DFT results

trigonal AlGa2P3 (P3m1) / PBE / volume: 21.2 Å³/atom
cubic BrK (Fm-3m), cell parameters taken from KI / SevenNet-0+D3(BJ) (machine-learned potential) / shear modulus (Hill average): 2.14 GPa / Young's modulus (Hill average): 5.67 GPa / elastic constant C11: 9.40 GPa / elastic constant C12: 3.51 GPa / elastic constant C44: 1.72 GPa / Poisson's ratio (Hill average): 0.327 [observed: unstrained BrK (cubic, Fm-3m): Young's modulus = 26.9 GPa (single crystal); unstrained BrK (rocksalt, Fm-3m): shear modulus = 7.2 GPa, Poisson's ratio = 0.3]
tetragonal OPb, ε_biax = +2.25% in the (001) plane, all other strains zero / vdW-DF-cx / computed smallest direct gap: 2.024 eV [observed: unstrained OPb (P4/nmm): smallest direct gap = 2.84 eV (300 K, optical absorption)]
monoclinic AuS2Sb (C2/c) / HSE06 / computed smallest direct gap: 2.355 eV
trigonal AlBPSb (P3m1) / PBE / hole mass (harmonic mean over directions): 0.265 m_e
LaCrGe3 (P63/mmc), +3% uniaxial strain along [11-20] / vdW-DF-cx / density of states within about 0.2 eV of the Fermi level: 0.403 states/eV per atom / spin polarisation near the Fermi level: -29.50 % / largest spin moment on one atom: 1.556 μB [observed: unstrained LaCrGe3 (hexagonal perovskite, P63/mmc): ordered moment = 1.4 μB (for Cr, 5 K, neutron powder diffraction)]
orthorhombic PdSi (Pmmn) / PET-OMAD-S (machine-learned potential) / formation energy: -0.53 eV/atom [observed: PdSi (Pnma): formation enthalpy = -57.7 kJ/mol, or -0.299 eV/atom (298 K)]
HfSi5C6 (P3m1) / MACE-MPA-0 (machine-learned potential) (remark: without LO-TO splitting) / highest zone-center phonon: 840 cm-1